Calculated properties

crystal; space group; case; method; remark; result; expt.
cubic Co17Ni12(1 1 0) slab; I-43m; -; DFT-r2SCAN; -; WF 4.65 eV; -
rhombohedral Mg24Zn8Te31Se; R3m; -; HSEsol; -; magnetic moment 0.00 μ_B/atom; -
tetragonal Ti6C2O; P42/mnm; -; DFT-r2SCAN; -; calculated Eg 0.00 eV; -
EuO; Fm-3m; (210) surface; r²SCAN+rVV10; -; γ_surf 1.15 J m⁻²; -
orthorhombic Al2TiO5; Cmc21; -; r²SCAN+U; -; "D_calc 3.70 g/cm3; formation energy with respect to competing phases 34 meV/atom"; Al2TiO5 (α, orthorhombic): density 3.68 g/cm³
triclinic BiTaO4; P-1; -; DFT-r2SCAN; -; "G 60 GPa; modulus of elasticity in tension 151 GPa"; -
YAl7N8; Cm; (023) surface; DFT-r2SCAN; -; γ_surf 1.84 J m⁻²; -
triclinic Ti4Nb3Mo2(0 1 0) slab; P-1; -; DFT-r2SCAN; -; γ_surf 2.17 J m⁻²; -
orthorhombic WReB(0 2 1) slab; Fmmm; -; DFT-r2SCAN; -; γ_surf 3.30 J m⁻²; -
Pb7BeTi12O32; Cm; -; HSE06+D3; -; "calculated Eg (with SOC) 2.83 eV; D_calc 6.16 g/cm3; formation energy with respect to competing phases 66 meV/atom"; -
L12 Pt3In; Pm-3m; -; DFT-r2SCAN; -; magnetic moment 0.00 μ_B/atom; -
KNa2FeO3; Pnma; -; r²SCAN+U; -; magnetic moment 0.00 μ_B/atom; -
antiperovskite Pr3SnN(1 1 0) slab; -; -; DFT-r2SCAN; -; WF 2.32 eV; -
2H-NbSe2; -; ISPIN = 1; r²SCAN+rVV10; -; V/N 22.5 Å³ per atom; NbSe2 (P63/mmc): volume 21.44 Å³/atom (diffraction)
Ti2AlN MAX phase; -; -; DFT-r2SCAN; -; V/N 13.1 Å³ per atom; -
orthorhombic LaLuSe3(0 2 3) slab; Cmcm; -; r²SCAN+rVV10; -; γ_surf 0.82 J m⁻²; -
tetragonal WSi2; I4/mmm; interstitial Be; DFT-r2SCAN; -; "Be binding energy (one added atom) -2.52 eV; relaxation volume of one Be interstitial 9.9 Å3; change in total magnetization of the cell upon insertion of one Be atom 0.00 μB"; -
cubic MgS; F-43m; -; EOM-CCSD; -; "F-centre mean absorption energy ⟨E_abs⟩ (EOM-CCSD) 3.24 eV; lowest F-center absorption energy (EOM-CCSD) 3.24 eV; F-centre absorption band splitting by equation-of-motion CCSD 0.00 eV"; -
PuNiGa; P-62m; -; DFT-r2SCAN; -; V/N 17.6 Å³ per atom; -
TiV2N3; Immm; -; DFT-r2SCAN; -; formation energy -1.50 eV atom⁻¹; -
Zn2VO4; Imma; (001) surface; r²SCAN+U; -; adsorption energy of atomic hydrogen on a surface anion -0.14 eV; -
tetragonal Li6PbBi; P4/mmm; -; r²SCAN+rVV10; -; calculated Eg 0.00 eV; -
ScSe2S; Cmcm; -; r²SCAN+rVV10; -; "sliding barrier ΔE_slide 3.15 meV/Å^2; interlayer sliding barrier (at the harder gap if there are two) 3.15 meV/Å^2"; -
cubic SrBi3; Pm-3m; -; DFT-r2SCAN; -; V/N 32.2 Å³ per atom; -
V48ON30; R-3; no spin; DFT-r2SCAN; -; calculated Eg 0.00 eV; -
cubic ordered Sr0.25Ca0.75O(1 0 0) slab; Pm-3m; -; DFT-r2SCAN; -; ΔE_ads(NH3) at a metal/metalloid cation site -0.55 eV; -
monoclinic CsAuSnS3; C2/m; -; r²SCAN+rVV10; -; K0 18 GPa; -
monoclinic CoSnAs(1 0 0) slab; P21/c; -; DFT-r2SCAN; on (100), N next to Sn, H to Co; "NH3 dissociation barrier relative to the adsorbed molecule at the r2SCAN level 1.28 eV; r2SCAN E_act for surface dissociation of NH3 (gas-phase initial state) 0.83 eV; dissociative chemisorption energy of NH3 with fragments on neighbouring sites at the r²SCAN level 0.10 eV; TS energy for NH3 bond scission calculated with the r2SCAN meta-GGA 0.832 eV"; -
tetragonal Cr9CoB6(1 2 3) slab; I4/m; -; DFT-r2SCAN; -; fluorine adsorption energy calculated with the r²SCAN functional -1.844 eV; -
Gd3Pt4Zn4; Immm; (015) surface; DFT-r2SCAN; -; γ_surf 1.27 J m⁻²; -
tetragonal Zr4Cu3As8; P-4m2; -; DFT-r2SCAN; -; "G 56 GPa; modulus of elasticity in tension 145 GPa"; -
cubic ordered Mg0.75Cd0.25S; P-43m; -; r²SCAN+rVV10; -; V/N 23.1 Å³ per atom; -